Simulation summary

We ran r²SCAN on corundum V₂O₃ (#167) (remark: doubtful) and found that its density of states within about 0.2 eV of the Fermi level is 0.513 states/eV per atom and its spin polarisation near the Fermi level is 36.38 %.

When ordered Sr₀.₅Ca₀.₅SnO₃ (#225) is calculated with GGA-PBEsol, the volume is 13.2 Å³/atom.

We ran SevenNet-0 (machine-learned potential) on Pb₃HfNb₂O₉ (#65) and found that its volume is 14.1 Å³/atom.

When ordered Bi₂S₁.₅Te₁.₅ (#160) is calculated with PBE+D3(BJ), the computed band gap is 0.30 eV. In the lab, Bi2S1.5Te1.5 (alloy, R-3m) shows a band gap of 0.2 eV (ARPES at 10-80 K).

When Pt (Fm-3m) is calculated with r²SCAN, the elastic constant C44 is 61.20 GPa, the Poisson's ratio (Hill average) is 0.407, the longitudinal speed of sound in a polycrystal is 4.051 km/s, the transverse speed of sound in a polycrystal is 1.606 km/s and the elastic Debye temperature is 218.1 K. Measurements on Pt (Fm-3m) find a C44 of 76.5 GPa (single crystal, 300 K), a Poisson's ratio of 0.38 (fcc), a longitudinal speed of sound of 3.96 km/s (polycrystal, 293 K), a transverse speed of sound of 1.67 km/s (298 K) and a Debye temperature of 240 K (low-temperature value).

When InGaNSb (R3m) (+1.6% biaxial strain in the (10-10) plane) is calculated with GGA-PBEsol (remark: doubtful), the mean Fermi velocity is 4.373 10⁵ m/s and the energy relative to the unstrained cell is 3.271 meV/atom.

When SnGe₂S₃ (#12) is calculated with GGA-PBEsol (remark: doubtful: it includes the strain energy of another functional's geometry), the energy of formation is -0.32 eV/atom.

When AsTaO₄ (#65) is calculated with GGA-PBEsol, the density is 7.366 g/cm³, the mean distance to the nearest neighbour is 2.004 Å, the lattice constant a is 6.732 Å, the lattice constant b is 6.897 Å, the lattice constant c is 3.107 Å and the mean distance from the As site to its 6 nearest neighbours is 2.114 Å.

We ran GGA-PBEsol on Ca₃Cu₂FeO₆ (#123) and found that its density of states within about 0.4 eV of the Fermi level is 0.306 states/eV per atom, its spin polarisation near the Fermi level is -43.90 % and its largest spin moment on one atom is 2.764 μB.

When TiTaNbN₃ (#44) is calculated with r²SCAN, the volume is 10.3 Å³/atom.

When Cs4PdNiSb4 (C2/m) is calculated with GGA-PBEsol, the volume is 37.0 Å³/atom.

We ran PET-OMAD-S (machine-learned potential) on K2NaGaP2 (Ibam) and found that its volume is 25.0 Å³/atom. As measured, it has a volume of 25.56 Å³/atom (diffraction).

When CdZnO2 (Cm) (-4.5% biaxial strain in the (001) plane, other dimensions held) is calculated with r²SCAN (remark: doubtful), the energy relative to the unstrained cell is 50.81 meV/atom.

When AgZr₂ (#227) is calculated with GGA-PBE, the volume is 21.6 Å³/atom. Experimentally, AgZr2 (I4/mmm) has a volume of 21.08 Å³/atom (diffraction).

We ran PBE+D3(BJ) on rock-salt ZnS (#225) (remark: doubtful: it includes the strain energy of another functional's geometry) and found that its energy relative to the P3m1 structure is 246.9 meV/atom.

When Al₂GaP₃ (#9) is calculated with GGA-PBE, the energy of formation is -0.56 eV/atom.